crystal & symmetry & system & functional & remark & calculated band gap [eV] & lab value \\
\hline
orthorhombic CuMg & #63 & - & HSE06 hybrid DFT & - & 0.00 & - \\
tetragonal CaCs$_{2}$H$_{2}$F$_{2}$ & #139 & - & r2SCAN meta-GGA & - & 3.94 & - \\
tetragonal AlAu$_{5}$Li & #123 & - & r²SCAN+SOC & - & 0.00 & - \\
monoclinic Cu$_{2}$LuYTe$_{4}$ & #10 & - & RS-DDH+SOC & - & 0.49 & - \\
tetragonal PtAg & #129 & 4:4 superlattice & HSEsol+SOC & - & 0.00 & - \\
Sr2GaO4 & I4/mmm & on the lattice of Sr2AlO4 & HSE06 hybrid DFT & - & 0.00 & - \\
monoclinic KRbS$_{5}$ & #8 & external pressure of 1.5 GPa & HSE06 hybrid DFT & - & 2.50 & - \\
LiCuAl2Se4 & I-42m & - & sX-LDA & - & 2.65 & - \\
wolfram & - & +2.25% axial strain in the [110] direction & DFT (PBEsol) & - & 0.00 & unstrained W (Im-3m): band gap 0 eV (a metal, no gap) \\
hexagonal BaFCl & #187 & - & HSE06 hybrid DFT & - & 6.26 & - \\
tetragonal CdKI$_{2}$Br & #123 & - & DFT-LDA & - & 0.00 & - \\
orthorhombic CaCs$_{2}$S$_{2}$ & #72 & at the lattice parameters of Cs$_{2}$CaSe$_{2}$ & DD-PBE0 & - & 4.27 & - \\
monoclinic Sn$_{2}$Te$_{2}$S & #12 & - & r2SCAN meta-GGA & - & 0.00 & - \\
tetragonal Ti$_{4}$ScHf$_{3}$Sb$_{4}$ & #107 & - & HSE06 hybrid DFT & - & 0.00 & - \\
tetragonal barium selenate & #141 & at the lattice parameters of SrSeO$_{4}$ & evGW@r²SCAN & - & 8.47 & - \\
trigonal W$_{4}$V$_{5}$ & #164 & - & AM05 & - & 0.00 & - \\
tetragonal Pt$_{5}$CdP & #123 & at the lattice parameters of MgPt$_{5}$P & HSEsol & - & 0.00 & - \\
InSiCN & P3m1 & - & HSE06 hybrid DFT & - & 2.66 & - \\
monoclinic Al$_{2}$Se$_{5}$ & #12 & -1% axial strain in the [010] direction & SCAN+rVV10 & - & 1.62 & - \\
monoclinic BAl$_{2}$N$_{3}$ & #9 & - & r²SCAN+D4 & - & 3.55 & - \\
triclinic MoCrTa$_{4}$Ti$_{4}$ & #2 & (001) plane strained biaxially by -3.6%, remaining dimensions unchanged & r2SCAN meta-GGA & - & 0.00 & - \\
BaCaSe2 & R-3m & on the lattice of BaCaTe2 & HSE06 hybrid DFT & - & 3.06 & - \\
hexagonal diamond elemental silicon & #194 & +1.5% biaxial strain parallel to (0001) & CAM-B3LYP & - & 3.72 & unstrained Si (4-layer polytype, P63/mmc): band gap 1.2 eV (optical transmission) \\
orthorhombic Ni$_{4}$PdCo & #65 & +2.25% biaxial strain parallel to (001) & HSE06 hybrid DFT & doubtful: it relaxed to a cell whose proportions differ from the given one's by over 8% & 0.00 & - \\
rhombohedral Al$_{7}$P$_{4}$Sb$_{3}$ & #160 & - & HSE06 hybrid DFT & - & 0.86 & - \\
tetragonal RuCs$_{2}$ClBr$_{5}$ & #107 & - & PBEsol+DMFT & - & 0.34 & - \\
rhombohedral Hg$_{2}$Cd$_{3}$S$_{4}$Te & #160 & - & HSE06 hybrid DFT & - & 0.00 & - \\
trigonal Hg$_{2}$MgSTe$_{2}$ & #156 & - & HSE06 hybrid DFT & - & 0.60 & - \\
tetragonal AlScBa & #139 & - & DFT (PBEsol) & - & 0.00 & - \\
orthorhombic VAl$_{2}$Ga$_{3}$Fe$_{6}$ & #71 & - & PBEsol+DMFT & - & 0.00 & - \\
Nb3V3Ir2 & R32 & - & r²SCAN+SOC & - & 0.00 & - \\
hexagonal Zn$_{2}$Nb & #191 & - & HSE06 hybrid DFT & - & 0.00 & - \\